Simulation summary

Formula  Symmetry  Case  experiment  Functional  Remark  Result
rhombohedral Li2MgCdN2  R3m, #160  -  -  BEEF-vdW  -  single-crystal elastic constant C33 121.6 GPa; single-crystal elastic constant C44 73.45 GPa; polycrystalline Poisson's ratio ν (Hill average) 0.256; vL (polycrystal) 6.136 km s⁻¹; transverse sound velocity vt of the polycrystalline aggregate 3.516 km s⁻¹; ΘD (elastic) 510.8 K
HfW  Fd-3m  -  -  DFT-PBEsol  -  density of states within about 0.2 eV of the Fermi energy 1.119 states/eV per atom; Fermi velocity averaged over the Fermi surface 5.482 10⁵ m/s
rhombohedral CoIr3Sb4TeSe3  R3, #146  -  -  MS2  doubtful: it includes the strain energy of another functional's geometry  ΔH_mix relative to Ir4Sb4TeSe3 (R3) and Co4Sb4TeSe3 (R3) 14.81 meV atom⁻¹
tetragonal Ga2AlBSb4  P-42m, #111  -  -  DFT (r2SCAN)  -  formation energy 0.00 eV/atom
orthorhombic CaMgRh2N2  Fmmm, #69  -  -  DFT (r2SCAN)  -  formation energy -0.47 eV/atom
rhombohedral In3Al2P2Sb3  R3m, #160  -  -  DFT-PBEsol  -  atomic volume 28.5 A^3/atom
hexagonal CaTe (calcium monotelluride)  P6_3/mmc, #194  -  CaTe (Fm-3m): volume = 31.93 Å³/atom (diffraction)  DFT (LDA)  -  atomic volume 30.3 A^3/atom
Fe5Al4Si  P4/mmm  -3% biaxial strain in the (110) plane  -  hybrid DFT (HSE06)  doubtful: the cell isn't fully relaxed  net magnetization 0.45 μ_B/atom
trigonal AlSiO3  P-31m, #162  -  -  DFT (r2SCAN)  -  atomic volume 10.7 A^3/atom
Sc2SeS  R-3m  -  -  DFT (LDA)  -  ΘD (elastic) 447.1 K
monoclinic InAl3AsSb3  Cm, #8  under biaxial strain of +1% in the (001) plane  -  DFT-PBEsol  -  lowest zone-centre optic mode frequency (negative when imaginary) 37.80 cm^-1
tetragonal MgCuP  P4/nmm, #129  -  -  r2SCANh  -  calculated band gap 0.85 eV